DFT-r2SCAN gives Mg<sub>3</sub>RhIn(041) surface (space group Cmcm) a work function of 3.70 eV.
DFT-PBEsol predicts that Cr3Si-type Mo<sub>3</sub>Sn(210) surface has a work function of 4.40 eV.
r2SCAN+rVV10 predicts that TbSnGe(131) surface (space group Cmcm) has a work function of 4.01 eV.
DFT-r2SCAN predicts that the (001) surface of Sc5SiTe5 (space group C2/m) has a work function of 4.53 eV.
DFT-r2SCAN predicts that Ru<sub>4</sub>AlGe<sub>3</sub>(001) surface (space group P4/mmm) has a work function of 4.60 eV.
DFT-r2SCAN predicts that Sc<sub>2</sub>NiSi<sub>3</sub>(10-11) surface (space group P6/mmm) (spin polarization neglected) has a work function of 3.53 eV.
DFT-r2SCAN gives Hf<sub>2</sub>Ti<sub>3</sub>C<sub>4</sub>(31-2) surface (space group C2/m) a work function of 3.62 eV.
DFT-r2SCAN predicts that L12 lanthanum tristannide(221) surface (space group Pm-3m) has a work function of 3.63 eV.
r2SCAN+rVV10 gives MnP-type iridium monosilicide(011) surface a work function of 4.86 eV. When IrSi (Pnma) is measured, the work function is 5.08 eV (photoemission in UHV).
DFT-r2SCAN predicts that the (114) surface of Pd12SnBi3 (space group P4/mmm) has a work function of 4.49 eV.
DFT-r2SCAN gives the (100) surface of SrPdGe3 (space group I4mm) a work function of 3.82 eV.
DFT-r2SCAN predicts that LiPd<sub>2</sub>Sn(111) surface (space group Fm-3m) has a work function of 3.16 eV.
DFT-PBEsol predicts that the (11-23) surface of Zr2VAl3 (space group R-3m) has a work function of 4.11 eV.
DFT-r2SCAN predicts that CaSmGa(11-24) surface (space group P6<sub>3</sub>/mmc) has a work function of 3.04 eV.
r2SCAN+rVV10 gives the (01-12) surface of Pd6Te (space group R-3m) a work function of 4.69 eV.
DFT-PBEsol predicts that the (10-14) surface of CaNbN2 (space group R-3m) has a work function of 2.36 eV.
DFT-PBEsol predicts that Ni<sub>5</sub>GeP(001) surface (space group P4/mmm) (spin polarization neglected) has a work function of 5.40 eV.
DFT-r2SCAN predicts that FeCo<sub>4</sub>Ni<sub>7</sub>(122) surface (space group P-1) has a work function of 4.98 eV.
r2SCAN+rVV10 gives InTa<sub>2</sub>S<sub>4</sub>(010) surface (space group Imm2) a work function of 4.33 eV.
DFT-r2SCAN gives Ti<sub>2</sub>Si(10-10) surface (space group P-62m) a work function of 3.96 eV.
DFT-r2SCAN predicts that YPd(211) surface (space group Pm-3m) has a work function of 3.07 eV.
DFT-r2SCAN predicts that Hf<sub>3</sub>Se(112) surface (space group Cmcm) has a work function of 3.85 eV.
DFT-r2SCAN predicts that B2 PdBe(100) surface (space group Pm-3m) has a work function of 4.40 eV.
DFT-r2SCAN gives Ti<sub>2</sub>NbC<sub>3</sub>(10-12) surface (space group P-3m1) a work function of 3.93 eV.
DFT-r2SCAN predicts that the (100) surface of Ti3Ge (space group I-4) has a work function of 3.80 eV.
DFT-r2SCAN predicts that ScMg<sub>2</sub>(010) surface (space group Cmcm) has a work function of 3.19 eV.
r2SCAN+rVV10 predicts that In<sub>2</sub>SnTe(11-20) surface (space group R3m) has a work function of 4.32 eV.
DFT (LDA) predicts that L21 ScPd<sub>2</sub>Al(110) surface has a work function of 4.22 eV.
DFT-r2SCAN predicts that Mn<sub>2</sub>FePb<sub>3</sub>(041) surface (space group Cmmm) has a work function of 4.03 eV.
DFT-r2SCAN gives CaYIn(11-24) surface (space group P6<sub>3</sub>/mmc) a work function of 3.29 eV.
DFT-r2SCAN predicts that CaNi<sub>5</sub>B<sub>2</sub>(011) surface (space group Immm) (spin polarization neglected) has a work function of 2.70 eV.
DFT-r2SCAN predicts that UCrC<sub>2</sub>(112) surface (space group Pnma) has a work function of 3.82 eV.